[r2SCAN] ZrTaW2Si8 in C222: density of states within about 0.4 eV of the Fermi energy = 0.308 states/eV per atom
[r2SCAN] TlCsCl3 in Fm-3m, #225, (001) in-plane biaxial strain of -2%: average electron effective mass = 0.28 m_e
[LDA] AsTaTe4 in Cmmm, at 0.5 GPa: density of states within about 0.2 eV of the Fermi energy = 0.409 states/eV per atom
[PBEsol] Cu3Mn in Cmmm, #65 (remark: not the ground state): formation energy from the elements = 0.17 eV per atom
[rev-vdW-DF2] AuBiNCl in R3m: formation energy from the elements = 0.36 eV per atom
[optB88-vdW] Co4MoTi in F-43m, #216: density of states within about 0.2 eV of the Fermi energy = 1.750 states/eV per atom
[PBEsol] ordered CuSe0.5Te0.5 in P-6m2, #187, +1.6% [0001] uniaxial strain, lateral dimensions fixed (remark: without LO-TO splitting): highest Γ-point phonon frequency = 177 1/cm
[PBEsol+U] ordered ZnS0.25Se0.25Te0.5 in Amm2, #38: direction-averaged hole mass mh (harmonic mean) = 0.248 m_e
[LDA] YSiGeNbS8 in I-4m2, -3% biaxial strain in the (001) plane, other dimensions held: mean nearest-neighbour (NN) spacing = 2.203 Å, smallest first-neighbour distance of niobium = 2.467 Å, first-shell Nb bond distance (max.) = 2.584 Å
[SevenNet-l3i5 (machine-learned potential)] ordered Ga1.5Al0.5O3 in R3, #146, ε_[11-20] = +1.2%, uniaxial: strain energy per atom = 1.202 meV atom⁻¹, uniaxial stress σ (positive in tension) = 3.289 GPa
[PET-OMAD-S+D3(BJ) (machine-learned potential)] Cs2Ni3P2I2 in Fmm2, at 0.5 GPa (remark: doubtful: it relaxed to a cell whose proportions differ from the given one's by over 8%): V/N = 24.8 Å³ per atom
[LDA] HfFe3 in R-3m: net magnetization = 1.44 Bohr magnetons per atom
[r2SCAN] CuP2 in P21/c, #14, ε_[010] = +2.4%, uniaxial: direction-averaged hole mass mh (harmonic mean) = 0.412 m_e, strain energy per atom = 3.692 meV atom⁻¹, uniaxial stress σ (positive in tension) = 3.096 GPa
[LDA] t-Te, external pressure of 1 GPa: V/N = 30.2 Å³ per atom; vs experiment: Te (P3121) at ambient pressure: volume 33.99 Å³/atom (diffraction)
[PBE] Hf2S in P63/mmc, #194, (0001) in-plane biaxial strain of -1.6%: unit cell dimension a = 3.332 Å, length of lattice vector c = 11.95 Å, mass per unit volume = 11.25 g/cc, mean nearest-neighbour (NN) spacing = 2.628 Å, smallest first-neighbour distance of sulfur = 2.628 Å, first-shell S bond distance (max.) = 2.628 Å; vs experiment: unstrained Hf2S (P63/mmc): a = 3.37, c = 11.79 Å (X-ray diffraction), density 11 g/cm³ (x-ray)
[PBE] AlLa6Sb in P4/mmm, #123: formation energy from the elements = -0.40 eV per atom